Simulation summary

According to r2SCAN meta-GGA, AlPd2Sr (space group R-3m) has a cell parameter a of 4.359 Å, a c-axis length of 16.13 Å, a ρ of 6.147 g/cm3, a mean nearest-neighbour distance of 2.732 Å and a minimum nearest-neighbour distance of 2.571 Å.
At the GGA-PBEsol level, Au2Mn21C6 (space group R3m) (short dopant–dopant distance) (remark: doubtful) shows a cell parameter a of 7.403 Å, a c-axis length of 17.89 Å and a minimum Au–Au separation of 2.563 Å.
According to GGA-PBEsol, F substituting for Cl (3-fold site) in Mn3Na2Cl8 (space group R-3m) (site fraction 1/16) has a cell parameter a of 7.265 Å, a c-axis length of 19.63 Å, a mean dopant-site bond length (CN = 3) of 2.187 Å and a change in average atomic volume of -1.403 %.
At the r2SCAN meta-GGA level, Sn3Sb2As (space group I4/mmm) shows a cell parameter a of 4.261 Å, a c-axis length of 18.01 Å, a ρ of 6.849 g/cm3, a mean nearest-neighbour distance of 2.930 Å and a minimum nearest-neighbour distance of 2.843 Å.
According to r2SCAN meta-GGA, CN (space group Pnnm) has a cell parameter a of 3.933 Å, a cell parameter along the b axis of 5.293 Å, a c-axis length of 2.363 Å, a ρ of 3.513 g/cm3, a mean nearest-neighbour distance of 1.426 Å and a minimum nearest-neighbour distance of 1.426 Å. In the lab, it shows a = 3.935 Å (single crystal, synchrotron single-crystal XRD, on the paper's own axes).
At the GGA-PBEsol level, Sr5N2S2 (space group C2/m) shows a cell parameter a of 13.81 Å, a cell parameter along the b axis of 4.875 Å, a c-axis length of 7.973 Å, a ρ of 4.013 g/cm3, a mean nearest-neighbour distance of 2.623 Å and a conventional-cell β of 125.2 degrees.
At the r2SCAN meta-GGA level, CoTlCl3 (space group P63/mmc) shows a cell parameter a of 6.921 Å, a c-axis length of 5.917 Å, a ρ of 5.002 g/cm3, a mean nearest-neighbour distance of 2.640 Å and a minimum nearest-neighbour distance of 2.435 Å. When it is measured, a = 6.907, c = 5.981 Å (X-ray powder photographs).
At the r2SCAN meta-GGA level, Ru5Rh3Pt2 (space group P3m1) shows a cell parameter a of 2.718 Å and a c-axis length of 21.82 Å.
According to r2SCAN meta-GGA, Ge substituting for Sb in Y3SbO7 (space group Cmcm) (1 in 4) has a cell parameter a of 7.392 Å, a cell parameter along the b axis of 10.45 Å, a c-axis length of 7.424 Å, a mean dopant-site bond length (CN = 6) of 1.897 Å and a change in average atomic volume of -1.284 %.
According to r2SCAN meta-GGA, AuBa2 (space group Fd-3m) has a cell parameter a of 13.44 Å, a ρ of 5.162 g/cm3, a mean nearest-neighbour distance of 3.268 Å and a minimum nearest-neighbour distance of 3.268 Å.
At the r2SCAN meta-GGA level, Cd substituting for In (site 1 of 3) in GaIn7P8 (space group Fmm2) (site fraction 1/14) shows a cell parameter a of 8.272 Å, a cell parameter along the b axis of 16.49 Å, a c-axis length of 11.70 Å, a mean dopant-site bond length (CN = 4) of 2.556 Å and a change in average atomic volume of -0.196 %.
At the r2SCAN meta-GGA level, Zn substituting for Cr in MoSi2-type AlCr2 (site fraction 1/18) shows a cell parameter a of 2.926 Å, a c-axis length of 8.705 Å, a mean dopant-site bond length (CN = 4) of 2.519 Å and a change in average atomic volume of 0.592 %.
At the r2SCAN meta-GGA level, Pt2RhSc (space group P4/mmm) shows a cell parameter a of 3.925 Å and a c-axis length of 3.995 Å.
According to GGA-PBEsol, a (010)-oriented film of AlGa2Ru3 (~13 Å thick ({110} of the parent cubic lattice)) has a cell parameter a of 2.990 Å, a cell parameter along the b axis of 4.215 Å, a mean nearest-neighbour distance of 2.562 Å and a distance between the outermost atomic planes of 10.66 Å.
At the GGA-PBEsol level, η-Fe5Si3 shows a cell parameter a of 6.612 Å and a c-axis length of 4.620 Å. Experimentally, it has a = 6.75 Å (η, hP16).
According to r2SCAN+rVV10, MoCu2Se4 (space group I-42m) has a cell parameter a of 5.502 Å and a c-axis length of 10.73 Å.
According to GGA-PBEsol, Pt3Fe (space group P4/mmm) has a cell parameter a of 3.869 Å and a c-axis length of 3.826 Å.
At the r2SCAN meta-GGA level, VInSe2 (space group P-6m2) shows a cell parameter a of 3.331 Å, a c-axis length of 9.057 Å, a ρ of 6.177 g/cm3, a mean nearest-neighbour distance of 2.597 Å and a minimum nearest-neighbour distance of 2.469 Å.
According to HSE06 hybrid DFT, TlCs2Sb (space group P21/m) has a cell parameter a of 7.870 Å, a cell parameter along the b axis of 4.805 Å, a c-axis length of 11.26 Å and a conventional-cell β of 108.2 degrees.
At the r2SCAN meta-GGA level, Pb substituting for vanadium in C15 V2Ta (site fraction 1/16) shows a cell parameter a of 7.178 Å, a mean dopant-site bond length (CN = 6) of 2.662 Å and a change in average atomic volume of 2.933 %.
At the r2SCAN meta-GGA level, Lu substituting for Mg in antifluorite Mg2Ge (site fraction 1/32) shows a cell parameter a of 6.382 Å, a mean dopant-site bond length (CN = 4) of 2.771 Å and a change in average atomic volume of 0.731 %.
At the r2SCAN meta-GGA level, NbCoAl5 (space group P4/mmm) shows a cell parameter a of 4.042 Å and a c-axis length of 6.507 Å.
At the r2SCAN meta-GGA level, SnVNbTi (space group F-43m) (remark: doubtful) shows a cell parameter a of 6.521 Å, a ρ of 7.436 g/cm3, a mean nearest-neighbour distance of 2.824 Å and a minimum nearest-neighbour distance of 2.824 Å.
According to r2SCAN meta-GGA, Sn substituting for Sb (next to 4 Al) in Al4GaAs2Sb3 (space group Cm) (site fraction 1/18) has a cell parameter a of 22.03 Å, a cell parameter along the b axis of 4.189 Å, a c-axis length of 5.983 Å, a mean dopant-site bond length (CN = 4) of 2.637 Å and a change in average atomic volume of -0.007 %.
At the r2SCAN meta-GGA level, ThPt4Ge12 (space group Im-3) shows a cell parameter a of 8.627 Å. Experimentally, it has a = 8.593 Å (filled skutterudite).
At the r2SCAN+D3(BJ) level, Br substituting for Te (site 4 of 6) in BiSc2SbTe6 (space group P1) (site fraction 1/18) shows a cell parameter a of 4.196 Å, a cell parameter along the b axis of 4.204 Å, a c-axis length of 21.05 Å, a mean dopant-site bond length (CN = 3) of 2.813 Å and a change in average atomic volume of -0.681 %.
According to r2SCAN meta-GGA, ScGeTaO6 (space group P42nm) has a cell parameter a of 4.649 Å and a c-axis length of 9.135 Å.
According to r2SCAN+D3(BJ), Cl substituting for S (site 1 of 2) in In8TeS2Se5 (space group P3m1) (site fraction 1/6) has a cell parameter a of 4.048 Å, a c-axis length of 33.68 Å, a mean dopant-site bond length (CN = 3) of 2.726 Å and a change in average atomic volume of 0.972 %.
According to r2SCAN meta-GGA, Sn2CdMg3O8 (space group C2/m) has a cell parameter a of 10.63 Å, a cell parameter along the b axis of 6.278 Å and a c-axis length of 6.173 Å.
According to r2SCAN meta-GGA, Zn6CdMgO8 (space group P3m1) has a cell parameter a of 6.573 Å and a c-axis length of 5.261 Å.
According to r2SCAN meta-GGA, Mo substituting for Ir (12-fold site) in Ir3Si (space group I4/mcm) (site fraction 1/24) has a cell parameter a of 5.267 Å, a c-axis length of 7.953 Å, a mean dopant-site bond length (CN = 12) of 2.735 Å and a change in average atomic volume of 0.563 %.
According to r2SCAN+D3(BJ), Si substituting for S in 1T-HfS2 (space group P-3m1) (1 in 18) has a cell parameter a of 3.634 Å, a c-axis length of 5.813 Å, a mean dopant-site bond length (CN = 3) of 2.736 Å and a change in average atomic volume of -1.622 %.